Calculations on SrHOCl [P3m1] with r²SCAN yield a mean atomic volume of 18 A^3/atom.
Calculations on NiAg [Pmma] with EAM (force field) yield a mean atomic volume of 15 A^3/atom.
With PET-OMat-S+D3(BJ) (machine-learned potential), we obtain for ScGa₃Al₃Sb₇ [R3m] a mean atomic volume of 30 A^3/atom.
With r²SCAN, we obtain for CoSb₂O₆ [P3̄1m] a mean atomic volume of 12 A^3/atom. In the lab, CoSb2O6 (P42/mnm) shows a volume of 11.14 Å³/atom (diffraction).
With r²SCAN+D3(BJ), we obtain for In3Te4 [R-3m] a mean atomic volume of 31 A^3/atom.
With MACE-MPA-0 (machine-learned potential), we obtain for Nb₂Se₃ [P2₁/m] (+1.2% biaxial strain in the (100) plane) a mean atomic volume of 21 A^3/atom. In experiments on unstrained Nb2Se3 (P21/m), the volume is 20.02 Å³/atom (diffraction).
Calculations on Co₆NiTa₂V₂ [P3m1] (-1.5% biaxial strain in the (0001) plane) with MACE-MPA-0 (machine-learned potential) yield a mean atomic volume of 12 A^3/atom.
With rev-vdW-DF2, we obtain for Ti4SnS10 [C2/m] (+2.4% biaxial strain in the (001) plane) a mean atomic volume of 21 A^3/atom.
With mBEEF, we obtain for Cr3Ir [Pm-3n] (+1.5% biaxial strain in the (001) plane) a mean atomic volume of 12 A^3/atom. As measured, unstrained Cr3Ir (Pm-3n) has a volume of 12.71 Å³/atom (diffraction).
Calculations on YMn2C2 [I4/mmm] (no spin) with PBEsol yield a mean atomic volume of 11 A^3/atom.
Calculations on Mg₂Pt₄B [Cmmm] (at 6 GPa) with HSE06 yield a mean atomic volume of 14 A^3/atom.
With r²SCAN, we obtain for RuAgCu2 [P2/m] a mean atomic volume of 14 A^3/atom.
With r²SCAN+D3(BJ), we obtain for C₁₄H₁₆Cl₂N₂O₆ [P1̄] (+1.2% biaxial strain in the (100) plane) a mean atomic volume of 10 A^3/atom. When unstrained C14H16Cl2N2O6 (P-1) is measured, the volume is 9.91 Å³/atom (180 K, diffraction).
Calculations on TaV₃Ni₄ [Pmm2] with MS0 yield a mean atomic volume of 12 A^3/atom.
Calculations on Zn₃Sn₂Se₂Te₃ [C2/m] with LDA yield a mean atomic volume of 24 A^3/atom.
Calculations on BaCu₂O₂ [I4₁/amd] (+1% uniaxial strain along [001]) with HSE06 yield a mean atomic volume of 17 A^3/atom. When unstrained BaCu2O2 (I41/amd) is measured, the volume is 16.48 Å³/atom (diffraction).
With r²SCAN, we obtain for Sc3O [R-3c] a mean atomic volume of 18 A^3/atom.
Calculations on ε-Ti2N [P42/mnm] (-1.5% uniaxial strain along [001]) with PET-OMat-S (machine-learned potential) yield a mean atomic volume of 12 A^3/atom. As measured, unstrained Ti2N (P42/mnm) has a volume of 12.37 Å³/atom (diffraction).
Calculations on Ag5Cu3 [I4mm] with HSE03 yield a mean atomic volume of 16 A^3/atom.
Calculations on InGa3N3Sb [P3m1] with PBEsol yield a mean atomic volume of 16 A^3/atom.
Calculations on GdGa₂ [P6/mmm] (+3% uniaxial strain along [1-100]) with PBEsol yield a mean atomic volume of 21 A^3/atom. In the lab, unstrained GdGa2 (P6/mmm) shows a volume of 21.30 Å³/atom (diffraction).
Calculations on HfN [P6₃/mmc] (-1.5% uniaxial strain along [0001]) with HSE06 yield a mean atomic volume of 11 A^3/atom. When unstrained HfN (Fm-3m) is measured, the volume is 11.53 Å³/atom (diffraction).
Calculations on 27H-SiC (+1% biaxial strain in the (0001) plane) with MACE-MPA-0 (machine-learned potential) yield a mean atomic volume of 11 A^3/atom. In the lab, unstrained SiC (R3m) shows a volume of 10.36 Å³/atom (diffraction).
Calculations on Ni3Cu2Zn3 [Immm] (-1.5% biaxial strain in the (001) plane) with r²SCAN yield a mean atomic volume of 11 A^3/atom.
Calculations on Sc₂PdAg [Fm3̄m] with WC yield a mean atomic volume of 18 A^3/atom.
Calculations on Hf2CrN [P63/mmc] with PET-OMat-S (machine-learned potential) (remark: not the ground state) yield a mean atomic volume of 15 A^3/atom.
With r²SCAN+rVV10, we obtain for WSn₂S₆ [C2/m] (+2% uniaxial strain along [010]) a mean atomic volume of 23 A^3/atom.
Calculations on Ag₂Al₃ [P3̄m1] with EAM (force field) yield a mean atomic volume of 19 A^3/atom.
With PET-MAD-S 1.6+D3(BJ) (machine-learned potential), we obtain for YTaN₂O [P4mm] (at 10 GPa) a mean atomic volume of 13 A^3/atom.
Calculations on Ag2CdGeS2Se2 [Fmm2] with r²SCAN yield a mean atomic volume of 25 A^3/atom.
Calculations on Pb₂AlTaO₆ [P4/mmm] with LDA yield a mean atomic volume of 12 A^3/atom.
Calculations on MgCd₂Sn₂O₅ [Cm] with PBEsol yield a mean atomic volume of 15 A^3/atom.